Simulation summary

* magnesium lanthanum copper phosphide (MgLaCuP₂) in P3m1, #156: HSE06 calculated energy gap 1.12 eV
* potassium sodium lithium telluride (KNaLi₂Te₂) in P4mm, #99: r²SCAN cell volume per atom 27.7 A^3/atom
* intermetallic Ta₄AgPd₅ in Cmmm, #65: HSE12 cell volume per atom 16.1 A^3/atom
* potassium silver zirconium sulfide (K₂Ag₂ZrS₄) in C222, #21: PBEsol (remark: doubtful) harmonic average of the effective mass of holes over crystal directions 1.227 m₀
* ordered Hf₀.₈Zr₀.₂ in I4/m, #87: PBEsol (ρλ)_ab 7.339 10⁻¹⁶ Ω m², out-of-plane (c-axis) ρλ product 7.103 10⁻¹⁶ Ω m², VRH Poisson's ratio 0.318, polycrystalline P-wave velocity 3.634 km/s, transverse wave speed c_T in a polycrystalline solid 1.877 km/s, Debye temperature from elastic constants 224.3 K
* SrSn3S4 in R-3m: LDA (remark: without LO-TO splitting) maximum zone-center phonon frequency (no LO-TO splitting) 258 1/cm
* orthorhombic GaLaO₃: PBEsol static dielectric constant 27.0; vs experimental value: static permittivity 26 (low-frequency dielectric measurement)
* AsSb3Se3Te3 in Pm: LDA (remark: doubtful: it includes the strain energy of another functional's geometry) ΔE_f -0.12 eV per atom
* intermetallic FeCoGa₂ in C2/m, #12: SOGGA11 cell volume per atom 12.6 A^3/atom
* platinum silicide (Pt₃Si₂) in P-3m1, #164, in the Ir₃Si₂ lattice: PBEsol mean density of states in a window of roughly ±0.2 eV centred on E_F 0.591 states/eV per atom, polarization-averaged intraband plasma energy 6.575 eV, basal-plane Drude plasma energy ħω_p 6.714 eV, c-axis Drude plasma frequency 6.289 eV, orientation-averaged ρλ product 7.621 10⁻¹⁶ Ω m², (ρλ)_ab 7.365 10⁻¹⁶ Ω m²
* RbZnSb in P63/mmc: PBEsol harmonic average of the effective mass of holes over crystal directions 0.083 m₀, shear modulus (VRH average) 19.34 GPa, E_VRH 47.26 GPa, elastic modulus C11 82.55 GPa, elastic modulus C12 25.74 GPa
* magnesium indium aluminum selenide (MgInAlSe₄) in I-4, #82: AM05 (remark: doubtful) harmonic average of the effective mass of holes over crystal directions 1.437 m₀
* magnesium cadmium zinc oxide (MgCdZn₃O₅) in R3m, #160: PET-OMat-S+D3(BJ) (machine-learned potential) (remark: without LO-TO splitting) maximum zone-center phonon frequency (no LO-TO splitting) 621 1/cm
* cesium mercury bismuth fluoride (CsHgBiF₆) in P312, #149: r²SCAN (remark: doubtful) harmonic average of the effective mass of holes over crystal directions 5.309 m₀
* InAl3P3Sb in Pmm2: r²SCAN cell volume per atom 23.8 A^3/atom
* Ti3Pd2 in I4/mmm: PBEsol mean density of states in a window of roughly ±0.2 eV centred on E_F 1.175 states/eV per atom, shear modulus (VRH average) 51.97 GPa, E_VRH 139.5 GPa, elastic modulus C11 182.3 GPa, elastic modulus C12 134.4 GPa, elastic modulus C13 127.2 GPa
* ScRhPtPd in Pmmm: optB88-vdW ΔE_f -0.87 eV per atom
* Na2SrSiO4 in I-42m: PBEsol electron band mass 0.41 m₀
* Y₂GeO₅ in Cmc2₁, #36: MACE-MPA-0 (machine-learned potential) shear modulus (VRH average) 43.17 GPa, E_VRH 109.2 GPa, VRH Poisson's ratio 0.264, polycrystalline P-wave velocity 5.276 km/s, transverse wave speed c_T in a polycrystalline solid 2.987 km/s, Debye temperature from elastic constants 408.6 K
* scandium gallium nitride (Sc₆Ga₂N) in Fm-3m, #225, (001) in-plane biaxial strain of +1%: SCAN mean density of states in a window of roughly ±0.2 eV centred on E_F 0.912 states/eV per atom
* Zn₂BeSTe₂ in P6₃mc, #186, (11-20) in-plane biaxial strain of +3%: PBEsol lowest optical phonon frequency at Γ (imaginary shown as negative) 29.17 1/cm
* CrLi₂OF₅ in Cm, #8, in the Li₂MoOF₅ lattice: HSE06 calculated energy gap 4.06 eV
* lanthanum nickel bismuth carbide (LaNi₂BiC) in Cmcm, #63: PBEsol+DMFT largest long-lived d-shell local moment in the paramagnetic state 0.056 Bohr magnetons, largest instantaneous d-shell moment m_inst 1.030 Bohr magnetons, quasiparticle mass enhancement 1.189
* AgLaOSe in P4/nmm, #129, -1% axial strain in the [001] direction: PBEsol+D3 cell volume per atom 18.6 A^3/atom